Computed values

* Ca3O4Sn (No. 11): r2SCAN meta-GGA V/N 15.0 Å³ per atom
* Ga2SbAs3 (Cm): r2SCAN+rVV10 V/N 23.9 Å³ per atom
* Fe2MoRu3 (No. 166): r2SCAN meta-GGA V/N 13.5 Å³ per atom
* epsilon-FeSi-type NiSi: r2SCAN meta-GGA V/N 11.1 Å³ per atom; vs observed: NiSi (Pnma): volume 12.10 Å³/atom (diffraction)
* O7SbTa2 (No. 148): r2SCAN+rVV10 V/N 13.0 Å³ per atom
* N3TaTi (No. 12): r2SCAN meta-GGA V/N 11.7 Å³ per atom
* CoSiTe3 (No. 148), NSP calculation: r2SCAN+rVV10 V/N 25.4 Å³ per atom
* Ir4ZnZr (No. 123): r2SCAN meta-GGA V/N 14.9 Å³ per atom
* CoSiV (No. 62): r2SCAN meta-GGA V/N 11.9 Å³ per atom; vs observed: volume 12.23 Å³/atom (293 K, diffraction)
* AlNaO8V3 (No. 166): r2SCAN+U V/N 10.9 Å³ per atom
* Ga3O6Y (No. 137): r2SCAN meta-GGA V/N 10.3 Å³ per atom
* As2PdS4 (No. 164): r2SCAN+rVV10 V/N 18.7 Å³ per atom
* BaCu4N2 (No. 166): r2SCAN meta-GGA V/N 16.2 Å³ per atom
* B6Mn23 (No. 225): r2SCAN meta-GGA V/N 11.2 Å³ per atom
* CdI2-type NiO2: r2SCAN+U+rVV10 V/N 9.6 Å³ per atom
* La3TiO6 (P-1): r2SCAN+U V/N 16.2 Å³ per atom
* Sc2Te5W (No. 1): r2SCAN+rVV10 V/N 28.4 Å³ per atom
* Sc3MgPtP5 (R3m): r2SCAN+rVV10 V/N 18.1 Å³ per atom
* LaSc2NbS6 (P21/c): r2SCAN+rVV10 V/N 21.3 Å³ per atom
* Li2MnVO4F (Pnma): r2SCAN+U V/N 11.4 Å³ per atom
* F6GePt (No. 225): r2SCAN meta-GGA V/N 16.0 Å³ per atom
* CuPtSe2 (No. 71): r2SCAN+rVV10 V/N 19.9 Å³ per atom
* CoInSn2 (No. 65): r2SCAN meta-GGA V/N 21.5 Å³ per atom
* CuF3Tl (No. 140): r2SCAN meta-GGA V/N 14.4 Å³ per atom
* C2CoTh2 (No. 139): r2SCAN+rVV10 V/N 17.4 Å³ per atom
* AlCuSn2 (No. 139): r2SCAN meta-GGA V/N 21.0 Å³ per atom
* CuFe2Ge (No. 123): r2SCAN meta-GGA V/N 12.3 Å³ per atom
* AlCdF7Sr (No. 15): r2SCAN meta-GGA V/N 12.5 Å³ per atom
* Al2Co (No. 15), NSP calculation: r2SCAN meta-GGA V/N 13.5 Å³ per atom
* AlN6Ta3 (No. 8): r2SCAN meta-GGA V/N 13.7 Å³ per atom
* Co5MgNi4Y2 (No. 160): r2SCAN meta-GGA V/N 13.9 Å³ per atom
* Ba2F7In (No. 62): r2SCAN meta-GGA V/N 16.1 Å³ per atom